{"formula": "Li2S7SrTa2", "sg": "I4/mmm", "xc": "PET-OMAD-S (machine-learned potential)", "remark": "without LO-TO splitting", "ω_max(Γ) [cm^-1]": 411}
{"formula": "NV", "sg": "P63/mmc", "xc": "PBE", "a [angstrom]": 2.751, "c-axis lattice parameter [angstrom]": 10.59, "density [g/cm^3]": 6.215, "mean distance to the closest neighbouring atom [angstrom]": 2.064, "minimum first-shell distance around V [angstrom]": 2.060, "distance from V to its farthest first-shell neighbor [angstrom]": 2.076, "experiment": "NV (Fm-3m): density = 6 g/cm³"}
{"formula": "InNaSe2", "sg": "R-3m", "xc": "PBEsol", "volume per atom [A^3/atom]": 23.8, "experiment": "volume = 23.79 Å³/atom (diffraction)"}
{"formula": "BaB6", "sg": "Pm-3m", "xc": "PBEsol", "volume per atom [A^3/atom]": 10.9, "experiment": "volume = 11.11 Å³/atom (diffraction)"}
{"formula": "MoSSe", "case": "sheet, +4.8% biaxial strain in its plane", "xc": "revPBE", "strain energy Es [meV per atom]": 56.59, "mean normal membrane stress (tension positive) [N/m]": 5.735}
{"formula": "CuLiS8Ti4", "sg": "F-43m", "xc": "PBEsol", "volume per atom [A^3/atom]": 17.5}
{"formula": "beta-BFe", "case": "+2% biaxial strain in the (001) plane, other dimensions held", "xc": "r2SCAN", "net magnetization [μB per atom]": 1.03, "experiment": "unstrained BFe (BFe type, Pnma): saturation moment per atom = 0.56 μB (bulk magnetic measurements)"}
{"formula": "VW", "sg": "R-3m", "xc": "PBEsol", "enthalpy of formation [eV atom⁻¹]": -0.06}
{"formula": "ordered Ga0.5Al0.5P", "sg": "P-4m2", "case": "-1% biaxial strain in the (001) plane", "xc": "revPBE", "me* [m0]": 0.48}
{"formula": "Cd4MnS5", "sg": "P3m1", "xc": "SevenNet-l3i5 (machine-learned potential)", "enthalpy of formation [eV atom⁻¹]": -0.63}
{"formula": "Al4PAs3", "sg": "Cm", "xc": "GLLB-SC", "mh* (harmonic average over directions) [m0]": 0.385}
{"formula": "Cd2GaNi3", "sg": "P4/mmm", "xc": "PBE", "average DOS within approximately ±0.2 eV of the Fermi level [states/eV per atom]": 0.527, "G_VRH [GPa]": 42.23, "aggregate Young's modulus Y (VRH) [GPa]": 113.5, "elastic stiffness constant C11 [GPa]": 148.5, "elastic stiffness constant C12 [GPa]": 107.7, "elastic stiffness constant C13 [GPa]": 108.4}
{"formula": "Bi2Te2Se", "case": "sheet", "xc": "r2SCAN+D3(BJ)", "VBM depth below vacuum [eV]": 5.60}
{"formula": "Cr7Ta6", "sg": "R-3m", "case": "on the lattice of W6Cr7", "xc": "TPSS", "average DOS within approximately ±0.4 eV of the Fermi level [states/eV per atom]": 0.864}
{"formula": "Br3H3Sc2", "sg": "R32", "xc": "r2SCAN+D3(BJ)", "me* [m0]": 0.87}
{"formula": "ordered Hf0.25Zr0.25Ti0.5O2", "sg": "Amm2", "xc": "MACE-MPA-0 (machine-learned potential)", "volume per atom [A^3/atom]": 10.9}
{"formula": "Al2PSb", "sg": "P4/mmm", "xc": "r2SCAN+D3(BJ)", "average DOS within approximately ±0.2 eV of the Fermi level [states/eV per atom]": 0.470}
{"formula": "ordered Si0.5Ge0.25Sn0.25", "sg": "P3m1", "xc": "LDA", "volume per atom [A^3/atom]": 23.5}
{"formula": "BiBr6Cs2Li", "sg": "P4/mmm", "xc": "PBEsol", "remark": "without LO-TO splitting", "ω_max(Γ) [cm^-1]": 204}
{"formula": "Pb6O", "sg": "P-31c", "case": "-3% biaxial strain in the (0001) plane", "xc": "MACE-MPA-0 (machine-learned potential)", "strain energy Es [meV per atom]": 8.104, "average of the two in-plane principal stresses (tension taken as positive) [GPa]": -1.643}
{"formula": "AsBrMn2", "sg": "R3m", "xc": "LDA", "enthalpy of formation [eV atom⁻¹]": -0.08}
{"formula": "Ge7La3", "sg": "Cmmm", "xc": "PBEsol", "average DOS within approximately ±0.2 eV of the Fermi level [states/eV per atom]": 0.500}
{"formula": "O2Ti", "sg": "P3221", "case": "+0.8% biaxial strain in the (0001) plane", "xc": "PET-OMAD-S (machine-learned potential)", "lowest optical phonon frequency at Γ (imaginary shown as negative) [cm^-1]": 39.59}
{"formula": "ordered VMoGe1.5Si2.5", "sg": "Amm2", "xc": "PBEsol", "average DOS within approximately ±0.4 eV of the Fermi level [states/eV per atom]": 0.355}